Within HSE06, Mn6S4SeTe (Cm, #8) (ε_[001] = +0.5%, uniaxial) (remark: not the ground state) is found to have a magnetic moment per atom of 2.50 μB/atom.
Within WC, Pt3Co (Pm-3m, #221) (ε_[001] = -0.5%, uniaxial) is found to have a magnetic moment per atom of 0.68 μB/atom. Measurements on unstrained Co0.25Pt0.75 (Pm-3m) find a saturation moment per atom of 0.61 μB.
Within r²SCAN, VSn4 (I-42m) (-1% uniaxial strain along [100]) is found to have a magnetic moment per atom of 0.00 μB/atom.
UHg2 (P6/mmm) (+1.2% biaxial strain in the (0001) plane) was studied in PBEsol, where its magnetic moment per atom equals 1.08 μB/atom.
CoIrCeSi2 (F222, #22) was studied in PBEsol, where its magnetic moment per atom equals 0.09 μB/atom.
Ni6CrSb (P4/mmm, #123) was studied in WC, where its magnetic moment per atom equals 0.32 μB/atom.
YGdAs2 (R-3m, #166) was studied in r²SCAN, where its magnetic moment per atom equals 1.75 μB/atom.
Co2MnB4 (Immm, #71) was studied in PBEsol, where its magnetic moment per atom equals 0.22 μB/atom.
AlGaCo2Mn2Ti2 (P-4m2, #115) was studied in BLYP, where its magnetic moment per atom equals 0.23 μB/atom.
Al4Co2Fe (I4/mmm, #139) was studied in HSE06 (remark: doubtful), where its magnetic moment per atom equals 0.03 μB/atom.
Within HSE06, CuCd4O5 (I4/m, #87) is found to have a magnetic moment per atom of 0.10 μB/atom.
Within PBEsol, Pd2Pt2Co (I4/mmm, #139) is found to have a magnetic moment per atom of 0.60 μB/atom.
Within HSE06, BaNiC2O6 (R-3m) (remark: not the ground state) is found to have a magnetic moment per atom of 0.20 μB/atom.
Fe5Mn2Ti (I4/mmm, #139) was studied in LDA, where its magnetic moment per atom equals 0.37 μB/atom.
Pd2PtNi9 (P4/mmm) was studied in PBEsol, where its magnetic moment per atom equals 0.59 μB/atom.
Ta2CoAl4 (Cm) was studied in PBEsol+SOC, where its magnetic moment per atom equals 0.07 μB/atom.